Calculated properties

compound	space group	case	theory	remark	result	observed
tetragonal Y2NiAuC	P4/mmm	lattice fixed to that of Y2NiCuC	optB86b-vdW	-	mean density of states in a window of roughly ±0.2 eV centred on E_F 0.639 states/eV per atom; largest single-site spin moment (m_max) 0.000 μ_B	-
rhombohedral YGaO3	R3c	-	GGA-PBEsol	-	longitudinal wave speed c_L in a polycrystal 6.235 km/s; shear sound speed (polycrystalline) 3.353 km/s; Debye characteristic temperature from elastic data 497.7 K	-
trigonal SrBeSbH	P3m1	[0001] axis strained uniaxially by +3%	HSE06	-	frequency of the lowest Γ-point optical mode (negative values denote imaginary frequencies) 115.2 1/cm	-
tetragonal Y2AgGa	P4/mmm	lattice fixed to that of Y2CuGa	MS2	-	mean density of states in a window of roughly ±0.2 eV centred on E_F 0.637 states/eV per atom; average v_F 3.748 10⁵ m/s	-
monoclinic Al4Se3S2	C2/m	-	PET-MAD-S 1.6 (machine-learned potential)	-	mean atomic volume 19.5 Å3/atom	-
cubic Hf2RuCu	Fm-3m	-	HSE06	-	incompressibility 168 GPa	-
rhombohedral ZnGa4P4S	R3m	+0.5% equibiaxial strain in (11-20)	vdW-DF2	-	calculated E_g^dir 0.679 eV	-
PdNi2Sn	P4/mmm	-	SCAN+rVV10	-	mean atomic volume 13.5 Å3/atom	-
Sr2LaFeO6	Fm-3m	-	r2SCANh	not the ground state	mean atomic volume 14.1 Å3/atom	-
Pt3Se4Te2	P3m1	-	rVV10	-	mean density of states in a window of roughly ±0.2 eV centred on E_F 0.349 states/eV per atom; isotropic shear modulus μ (Hill approximation) 30.02 GPa; Hill Young's modulus E_H 76.56 GPa; c11 149.3 GPa; c12 51.41 GPa; c13 36.44 GPa	-
monoclinic Cu4SnPbSe6	Cm	-	GGA-PBEsol	-	mean atomic volume 23.3 Å3/atom	-
triclinic NbS2Br2	P-1	-	r2SCAN+D3(BJ)	-	mean atomic volume 24.4 Å3/atom	-
TiCr5	C2/m	-	LDA	-	mean density of states in a window of roughly ±0.2 eV centred on E_F 0.673 states/eV per atom	-
MoAs2	C2/m	+0.8% biaxial strain in the (001) plane	HSE06	-	calculated band gap 0.00 eV	unstrained MoAs2 (C2/m): band gap = 0 eV (a metal, no gap)
Pb2Cd2S3Te	R3m	-	r²SCAN	-	harmonic mean of the directional hole effective masses 0.954 mₑ	-
orthorhombic Ta2Nb2AsN3	Pmm2	-1.6% equibiaxial strain in (001)	GGA-PBEsol	-	mean atomic volume 11.9 Å3/atom	-
ZrTe2Se	P21/m	-	LDA	doubtful: it includes the strain energy of another functional's geometry	enthalpy of formation -0.85 eV/atom	-
tetragonal Ag2BiGaTe4	I-4	-	GGA-PBEsol	-	harmonic mean of the directional hole effective masses 0.462 mₑ; c11 51.93 GPa; c12 38.76 GPa; c13 39.51 GPa; c33 54.18 GPa	-
Si2CN4	Aea2	-	MS0	-	mean atomic volume 13.1 Å3/atom	-
cubic MgYCu2	Fm-3m	-	HSE06	-	mean atomic volume 18.6 Å3/atom	-
Hf2Ta2CN3	P3m1	-	HSE06	-	mean atomic volume 11.2 Å3/atom	-
rhombohedral Cr3N2	R-3m	-	rVV10	-	mean atomic volume 9.1 Å3/atom	-
tetragonal NiPd4Al5	P4/mmm	lattice fixed to that of NiCu4Al5	HSE06	-	mean density of states in a window of roughly ±0.2 eV centred on E_F 0.241 states/eV per atom	-
monoclinic FeB2O4	C2/c	-	SCAN	not the ground state	net magnetization 0.57 μB per atom	-
orthorhombic Be4Te3Se	Amm2	-	PET-MAD-S 1.6 (machine-learned potential)	-	mean atomic volume 22.2 Å3/atom	-
trigonal HgZn3STe3	P3m1	+2.4% equibiaxial strain in (10-10)	PBEsol+U	-	mean atomic volume 27.4 Å3/atom	-
grumiplucite (HgBi2S4)	-	-	HSE06	-	mean atomic volume 26.5 Å3/atom	volume = 25.32 Å³/atom (diffraction)
orthorhombic VPd2	Immm	[001] axis strained uniaxially by -1.6%	r²SCAN	-	frequency of the lowest Γ-point optical mode (negative values denote imaginary frequencies) 136.7 1/cm	-
trigonal arsenic(III) oxide (As2O3)	P31c	-	GGA-PBEsol	doubtful: two programs disagree under PBEsol	mean atomic volume 15.0 Å3/atom	As2O3 (P21/c): volume = 15.41 Å³/atom (diffraction)
monoclinic HfZrSn2S8	C2/m	-	MACE-MPA-0 (machine-learned potential)	-	mean atomic volume 24.1 Å3/atom	-
orthorhombic ZrMo2C	Cmmm	-	GGA-PBEsol	-	enthalpy of formation -0.23 eV/atom	-
SiPb	Ibam	on the lattice of SiSn	HSE12s	doubtful	mean density of states in a window of roughly ±0.2 eV centred on E_F 0.479 states/eV per atom	-